| compound | symmetry | observed | method | theoretical E_gap [eV] |
|---|---|---|---|---|
| CoTaSi | F-43m | - | HSE06 hybrid DFT | 1.84 |
| CaIrP | P213 | - | HSE06 hybrid DFT | 0.00 |
| PdBaS2 | Cmcm | - | HSE06 hybrid DFT | 1.19 |
| cadmium silicon arsenide | P-42c | CdSiAs2 (chalcopyrite, I-42d): band gap 1.52 eV (300 K, direct, undoped) | G0W0 with spin-orbit coupling | 0.55 |
| SnCu4P10 | R3m | - | HSE06 hybrid DFT | 1.07 |
| barium iodate | Cc | - | DD-r²SCANH with spin-orbit coupling | 5.97 |
| Au2Zn2CuAgSi2Te8 | P1 | - | HSE06 hybrid DFT | 1.16 |
| Ga2GeTe | Pmn2_1 | - | G0W0 with spin-orbit coupling | 0.44 |
| ZnAg2SiTe4 | Pc | - | HSE06 hybrid DFT | 1.64 |
| AlZnNOF6 | Pnma | - | HSE06+D3 | 4.31 |
| orthorhombic silver indium sulfide | - | band gap 1.94 eV (powder, diffuse reflectance) | r²SCAN+rVV10 | 0.93 |
| ordered Hf0.5Zr0.5 | P-6m2 | - | r2SCAN meta-GGA | 0.00 |
| ZnGaPS | Pmm2 | - | HSE06 hybrid DFT | 1.73 |
| tellurium dioxide | Pbcn | TeO2 (amorphous): optical gap 3.44 eV | HSE06+D3 | 4.06 |
| Ta3Zr8SbO26 | C2 | - | r2SCAN meta-GGA | 3.21 |
| NiSr3O4 | Pmmm | - | r²SCAN+U | 1.20 |